DFT (PBEsol) gives B1 indium mononitride a volume of 13 Å³/atom. Experimentally, InN (P63mc) has a volume of 15.39 Å³/atom (diffraction).

DFT (PBE) gives a neutral I vacancy in CsGeBr2I [Pm] (30-atom cell, from the pure elements) (remark: doubtful: it includes the strain energy of another functional's geometry) a formation energy of 2.0 eV.

PET-OMAD-S+D3(BJ) (machine-learned potential) predicts that an isolated sheet of SnPtS₃Se [Pm, no. 6] (1 layer) has a formation energy of -0.4 eV/atom.

SevenNet-l3i5 (machine-learned potential) predicts that a neutral N-on-P antisite in Al4N3P [Pm] (under +1.5% of biaxial strain in the (001) plane (on the ordered crystal's own axes), 32-atom cell, from the pure elements) has a formation energy of -2.3 eV.

DFT (PBE) predicts that In₄AlP₄As(112̄0) surface [R3m, no. 160] (8.3 Å film) has an electron affinity of 4.0 eV.

DFT (PBEsol) gives the (010) surface of W3Ag2 [Fmmm] (4.4 Å film) a surface energy of 2.1 J/m2.

DFT (PBEsol) gives Ti₃MoN₂(010) surface [Imm2, no. 44] (4.1 Å film) a surface energy of 2.0 J/m2.

DFT (PBE) gives lutetium disilicate(110) surface [C2/m, no. 12] (5.3 Å film) an ionization energy of 6.4 eV.

DFT-LDA predicts that gallium(III) antimonide(110) surface (4.3 Å film) has an electron affinity of 3.9 eV. Experiment gives the (110) surface of GaSb (F-43m) an electron affinity of 4.06 eV (single crystal, (110) face, photoelectric threshold minus gap).

DFT (PBEsol) gives niobium(IV) oxide(001) surface [C2/m, no. 12] (6.3 Å film) a mean distance to the nearest neighbour of 1.937 Å, a distance between the film's outermost nuclei of 4.662 Å and a shortest distance between two atoms of 1.869 Å.

LDA+SOC predicts that Sn(Al) (next to 2 Co and 6 Ru) in RuCoAl₂ [R3̄m, no. 166] (25% Sn) has a density of states within about 0.4 eV of the Fermi level of 0.326 states/eV per atom.

PET-OMat-S (machine-learned potential) predicts that Ti3MoAl8 [Imm2] has a bulk modulus of 112 GPa.

hybrid DFT (HSE06) gives an isolated sheet of P-aurous bromide (1 layer) an ionization energy of 6.1 eV.

DFT (PBEsol) predicts that Gaᵢ× in hexagonal InGaO₃ [P6₃/mmc, no. 194] (30-atom cell, from the pure elements) has a formation energy of 4.1 eV.

DFT-LDA predicts that Ti₂Ni₂GeSi [P2₁/m, no. 11] has a density of states within about 0.4 eV of the Fermi level of 0.557 states/eV per atom.

DFT (PBE) gives Cs₃Sn₂PbBr₉ [P3̄m1, no. 164] a volume of 42 Å³/atom.

DFT (r2SCAN) predicts that Cl(S) in TaWSSe₃ [P3m1, no. 156] (1 in 4) has a density of states within about 0.4 eV of the Fermi level of 0.251 states/eV per atom.

DFT (PBEsol) gives the (11-20) surface of TiSiC2 [P63mc] (4.8 Å film) an ionization energy of 4.5 eV.

SevenNet-l3i5 (machine-learned potential) gives CoMnCTe [Pmn21] a volume of 15 Å³/atom.

DFT (PBEsol) gives RuNiAl₂(110) surface [P4/mmm, no. 123] (4.2 Å film) a density of states within about 0.2 eV of the Fermi level of 0.848 states/eV per atom.

DFT (PBE) predicts that Mo(W) in strontium tungsten oxide [C2/c, no. 15] (1 in 4) has a computed widest gap near the Fermi level of 3.780 eV and a computed gap between filled and empty levels of 3.780 eV.

DFT (PBEsol) gives a neutral Mg-on-Sn antisite in Mg3Sn [Pm-3m] (32-atom cell, Sn-rich) (remark: doubtful) a formation energy of 0.9 eV.

DFT-LDA gives the (001) surface of CdSbS2Cl [Pnma] (6.4 Å film) an ionization energy of 5.5 eV.

PET-MAD-S 1.6 (machine-learned potential) gives disilver selenide [Fm3̄m, no. 225] a volume of 22 Å³/atom. In experiments on Ag2Se (P212121), the volume is 19.86 Å³/atom (290 K, diffraction).

DFT (PBEsol) gives Al(Si) (site 5 of 5) in SiGe [P1, no. 1] (1 in 15) (remark: doubtful: the k-mesh, or the interpolation on it, may be too coarse) a substitution energy of 0.3 eV.

HSE03 gives thallium pyrovanadate(101̄0) surface [P3̄m1, no. 164] (15.8 Å film) an ionization energy of 6.1 eV.

SCAN predicts that an isolated sheet of Sn₂Ge₂Se₃S₅ has a hole mass (harmonic mean over directions) of 0.371 m_e.

PBE+D3 gives an isolated sheet of AlGaSe₂ (remark: doubtful) an electron affinity of 3.4 eV.

HSE06@PBE predicts that hafnium zirconate [P2₁, no. 4] has a computed band gap of 6.0 eV.

rVV10 gives ZrTiN₂(110) surface [P4/mmm, no. 123] (6.7 Å film) (remark: doubtful: it includes the strain energy of another functional's geometry) a surface energy of 1.5 J/m2.

DFT (PBE) predicts that Li₃In(110) surface [Fm3̄m, no. 225] (7.0 Å film) has a mean distance to the nearest neighbour of 2.759 Å, a distance between the film's outermost nuclei of 4.773 Å and a shortest distance between two atoms of 2.637 Å.

revTPSS predicts that Pd₄AuAgSn₄ [Pm, no. 6] has a density of states within about 0.4 eV of the Fermi level of 0.327 states/eV per atom.